First-principles data

Task: estimate the PBEsol result for a GaInPSb(11-20) slab (space group P3m1) (6.3 Å film).
Answer: nearest-neighbor distance averaged over all atoms 2.490 Å, slab thickness between the outermost nuclei 5.121 Å and minimum atomic pair distance r_min 2.343 Å

Q: What does PBE give for a sheet of Ga6S2Se3Te (remark: doubtful: the cell and its end members may not have kept one structure)?
A: The E_mix (reference: Ga2TeSe and Ga2SSe sheets of the same type) is -8.934 meV/atom.

Q: What does LDA give for a sheet of Se4SnZr (space group P2/m) (2 layers)?
A: The workfunction is 6.07 eV.

Task: estimate the CHGNet 0.3.0 (machine-learned potential) result for NZr (space group P63/mmc).
Answer: mean atomic volume 12.2 Å³/atom
Measurements on NZr (Fm-3m) find a volume of 11.99 Å³/atom (diffraction).

Task: estimate the PBEsol+D3(BJ) result for Sr2F3Cl (space group R3m).
Answer: elastic stiffness c33 75.87 GPa and elastic stiffness c44 13.42 GPa

Task: estimate the PET-MAD-S 1.6+D3(BJ) (machine-learned potential) result for a sheet of In2SeTe (space group P3m1) (3 layers).
Answer: cleaving energy 0.30 J/m2

Q: What does PBEsol give for an α-cristobalite O2Si(001) slab (5.3 Å film)?
A: The calculated bandgap is 3.30 eV.
In the lab, bulk O2Si (quartz, P3121) shows a band gap of 9.0 eV (approximate).

Task: estimate the r2SCAN result for Al2Mg5 (space group C2/m).
Answer: DOS within ~0.4 eV of EF 0.354 states/eV per atom

Task: estimate the PBEsol result for the Sb_Ge defect (site 3 of 8) in GeSi (space group P3m1) (4.17% Sb).
Answer: a 3.925 Å, c-axis lattice parameter 25.78 Å, mean distance between the dopant and its 4 nearest neighbours 2.618 Å and lattice volume change on a per-atom basis 1.282 %

Q: What does SevenNet-l3i5+D3(BJ) (machine-learned potential) give for Mg2Zn6S6SeTe (space group Cm)?
A: The polycrystalline shear modulus in the Voigt-Reuss-Hill approximation is 20.60 GPa, the aggregate Young's modulus Y (VRH) is 55.87 GPa, the largest normal-mode wavenumber at the simulation cell's Brillouin-zone center is 399.0 cm-1, the energy of mixing ΔE_mix (reference states: Zn8S6SeTe and Mg8S6SeTe, both in space group Cm) is 31.56 meV/atom, the Voigt-Reuss-Hill Poisson ratio ν_VRH is 0.356 and the polycrystalline longitudinal sound velocity is 4.786 km s⁻¹.

Q: What does r2SCAN+D3(BJ) give for the Si_P defect in AsO4P (space group Pnma) (1 in 8)?
A: The ΔE_sub is 0.93 eV.

Task: estimate the r2SCAN result for a BaMn2Sb2(101) slab (space group I4/mmm) (4.2 Å film) (remark: not the ground state).
Answer: DOS within ~0.2 eV of EF 0.439 states/eV per atom, electron spin polarization in an energy window around EF 15.15 % and largest on-site spin moment 3.774 μ_B

Q: What does r2SCAN give for the O_i^0 defect in hcp Ti (36-atom cell, from the pure elements)?
A: The ΔEf is -6.15 eV.

Q: What does PBEsol give for the H_i^0 defect in Ga2InP3 (space group P3m1) (24-atom cell, from the pure elements)?
A: The ΔEf is 1.73 eV.

Q: What does LAK give for 1T-Li2MnO2?
A: The largest on-site spin moment is 4.501 μ_B.

Q: What does PBEsol give for the V_Pb^0 defect in Ca6PbSr (space group P4/mmm) (32-atom cell)?
A: The mean outward NN displacement Δr around the defect is 0.102 Å and the maximum atomic displacement in the host lattice is 0.335 Å.

Q: What does PBE give for the (001) surface of SnS2 (space group Fd-3m) (7.9 Å film)?
A: The nearest-neighbor distance averaged over all atoms is 2.541 Å, the slab thickness between the outermost nuclei is 5.759 Å and the minimum atomic pair distance r_min is 2.491 Å.

Q: What does AM05 give for Co2FeNi3 (space group P4mm)?
A: The DOS within ~0.2 eV of EF is 1.102 states/eV per atom, the electron spin polarization in an energy window around EF is -65.75 % and the largest on-site spin moment is 2.483 μ_B.

Q: What does PBE give for an InO4ScZn(11-20) slab (space group R3m) (6.8 Å film)?
A: The conduction band minimum below the vacuum level is 3.27 eV.

Task: estimate the MACE-MPA-0+D3(BJ) (machine-learned potential) result for the V_In^0 defect (next to 1 As, 2 P and 1 Sb) in AsIn6P4Sb (space group C222) (24-atom cell, from the pure elements).
Answer: ΔEf 2.07 eV

Q: What does rev-vdW-DF2 give for a sheet of Hf2Se6Zr (space group C2/m) (1 layer)?
A: The calculated Eg^dir is 0.575 eV.

Task: estimate the PBE result for CuAu-ordered AsGa2P.
Answer: elastic stiffness c44 57.24 GPa, Voigt-Reuss-Hill Poisson ratio ν_VRH 0.227, polycrystalline longitudinal sound velocity 5.317 km s⁻¹, polycrystalline transverse sound velocity 3.160 km s⁻¹ and Debye temperature (elastic) 370.4 K

Q: What does PBE+D3(BJ) give for the V_Se^0 defect in Janus SSeSn (space group P3m1) (under +0.8% of biaxial strain in the (0001) plane, 27-atom cell, from the pure elements)?
A: The ΔEf is 1.74 eV.

Q: What does r2SCAN give for the V_N^0 defect (site 3 of 4) in AlN8Sc7 (space group C2/m) (32-atom cell)?
A: The calculated widest gap in the density of states around EF is 0.649 eV and the calculated energy gap between occupied and unoccupied states is 0.000 eV.

Q: What does RPBE give for epsilon-Cu3Sn (space group Pmmn)?
A: The DOS within ~0.2 eV of EF is 0.264 states/eV per atom.

Task: estimate the PET-OMat-S (machine-learned potential) result for a CSi(10-10) slab (space group P63/mmc) (9.9 Å film).
Answer: surface energy per unit area 2.61 J/m2
Measurements on CSi (hexagonal, P63mc) find a mean surface energy of 3 J/m².

Q: What does PET-OMat-S (machine-learned potential) give for Al3LiP4Sr (space group P-43m)?
A: The mean atomic volume is 22.8 Å³/atom.

Task: estimate the HSE06 result for the (100) surface of ZrTiO4 (space group I-4m2) (5.9 Å film).
Answer: calculated Eg^dir 4.303 eV
Experiment gives bulk ZrTiO4 (alloy, Pbcn) a band gap of 3.65 eV (diffuse reflectance at room temperature).

Task: estimate the PBE result for a GaInSeTe(100) slab (space group C2) (4.2 Å film).
Answer: nearest-neighbor distance averaged over all atoms 2.672 Å, slab thickness between the outermost nuclei 3.185 Å and minimum atomic pair distance r_min 2.492 Å

Task: estimate the LDA result for an InNa(110) slab (space group Pm-3m) (13.4 Å film).
Answer: workfunction 2.57 eV

Q: What does PBE give for the Ga_Si defect in HfNi2Si2 (space group I4/mmm) (under -1.6% of biaxial strain in the (001) plane, 25% Ga)?
A: The a is 3.692 Å, the c-axis lattice parameter is 10.04 Å, the mean distance between the dopant and its 5 nearest neighbours is 2.342 Å and the lattice volume change on a per-atom basis is 1.855 %.

Q: What does PBEsol give for the (110) surface of Co (space group Fm-3m) (4.9 Å film)?
A: The DOS within ~0.2 eV of EF is 1.176 states/eV per atom, the electron spin polarization in an energy window around EF is -70.81 % and the largest on-site spin moment is 1.887 μ_B.